rhodochrosite (MnCO3): theory against experiment

### C11
| source | value | notes |
|---|---|---|
| DFT-PBEsol | 210 GPa | calculated |
| vdW-DF3-opt2 | 209 GPa | calculated |
| PBE+U | 187 GPa | calculated |
| BLYP | 175 GPa | calculated |
| LAK | 217 GPa | calculated |
| DFT-PBE | 184 GPa | calculated |
| B3LYP | 203 GPa | calculated |
| revPBE | 168 GPa | calculated |
| rev-vdW-DF2 | 206 GPa | calculated |
| DFT (r2SCAN) | 215 GPa | calculated |
| DFT (LDA) | 234 GPa | calculated |
| hybrid DFT (HSE06) | 211 GPa | calculated |
| PBE0 | 212 GPa | calculated |
| r2SCAN+D4 | 220 GPa | calculated |
| experiment | 224 GPa | Brillouin scattering |

### Density
| source | value | notes |
|---|---|---|
| r2SCAN+U+rVV10 | 3.74 g/cm³ | calculated |
| DFT (r2SCAN) | 3.739 g/cm³ | calculated |
| r2SCAN+U | 3.69 g/cm³ | calculated |
| hybrid DFT (HSE06) | 3.68 g/cm³ | calculated |
| DFT-PBE | 3.633 g/cm³ | calculated |
| DFT-PBEsol | 3.813 g/cm³ | calculated |
| experiment | 3.6 g/cm³ | rhodochrosite, mean specific gravity of gem material |

### C66
| source | value | notes |
|---|---|---|
| DFT-PBEsol | 59.3 GPa | calculated |
| rev-vdW-DF2 | 59.5 GPa | calculated |
| DFT (r2SCAN) | 61.5 GPa | calculated |
| hybrid DFT (HSE06) | 60.6 GPa | calculated |
| DFT-PBE | 51.5 GPa | calculated |
| PBE0 | 61 GPa | calculated |
| BLYP | 49.1 GPa | calculated |
| LAK | 62.2 GPa | calculated |
| vdW-DF3-opt2 | 60.2 GPa | calculated |
| BEEF-vdW | 52.7 GPa | calculated |
| DFT (LDA) | 68.2 GPa | calculated |
| vdW-DF-cx | 59 GPa | calculated |
| r2SCAN+rVV10 | 63.5 GPa | calculated |
| r2SCAN+U | 62.2 GPa | calculated |
| experiment | 66 GPa | Brillouin scattering |

### Volume
| source | value | notes |
|---|---|---|
| RPBE | 11.08 Å³/atom | calculated |
| vdW-DF-cx | 10.12 Å³/atom | calculated |
| BLYP | 10.9 Å³/atom | calculated |
| PBE0 | 10.35 Å³/atom | calculated |
| LDA+U | 9.809 Å³/atom | calculated |
| SevenNet-0 (machine-learned potential) | 10.75 Å³/atom | calculated |
| AM05 | 10.15 Å³/atom | calculated |
| DFT-PBEsol | 10 Å³/atom | calculated |
| B3LYP | 10.59 Å³/atom | calculated |
| LAK | 10.42 Å³/atom | calculated |
| DFT (r2SCAN) | 10.21 Å³/atom | calculated |
| PET-OMATPES (a learned potential that was trained on r2SCAN), at its own relaxed structure and not DFT's | 10.22 Å³/atom | calculated |
| hybrid DFT (HSE06) | 10.37 Å³/atom | calculated |
| DFT-PBE | 10.51 Å³/atom | calculated |
| experiment | 10.29 Å³/atom | 295 K, diffraction |
| experiment | 10.28 Å³/atom | diffraction |

### Lattice constant c
| source | value | notes |
|---|---|---|
| PBE0 | 15.73 Å | calculated |
| vdW-DF3-opt2 | 15.42 Å | calculated |
| r2SCAN+D4 | 15.49 Å | calculated |
| SCAN | 15.5 Å | calculated |
| hybrid DFT (HSE06) | 15.75 Å | calculated |
| revTPSS | 15.63 Å | calculated |
| DFT (LDA) | 14.97 Å | calculated |
| optB88-vdW | 15.51 Å | calculated |
| DFT-PBE | 15.8 Å | calculated |
| DFT-PBEsol | 15.38 Å | calculated |
| BLYP | 16.06 Å | calculated |
| rVV10 | 15.56 Å | calculated |
| DFT (r2SCAN) | 15.51 Å | calculated |
| r2SCAN+U | 15.63 Å | calculated |
| experiment | 15.65 Å | G0_1 (calcite type) |

### C13
| source | value | notes |
|---|---|---|
| DFT-PBE | 59.8 GPa | calculated |
| DFT (r2SCAN) | 73.4 GPa | calculated |
| optB88-vdW | 71 GPa | calculated |
| RPBE | 50.4 GPa | calculated |
| DFT (LDA) | 81.2 GPa | calculated |
| SCAN | 77 GPa | calculated |
| r2SCAN+D4 | 75.8 GPa | calculated |
| PBE0 | 70.7 GPa | calculated |
| r2SCANh | 77.4 GPa | calculated |
| r2SCAN+U | 74.1 GPa | calculated |
| DFT-PBEsol | 72.5 GPa | calculated |
| B3LYP | 66.1 GPa | calculated |
| vdW-DF2 | 61.1 GPa | calculated |
| hybrid DFT (HSE06) | 70 GPa | calculated |
| experiment | 76 GPa | Brillouin scattering |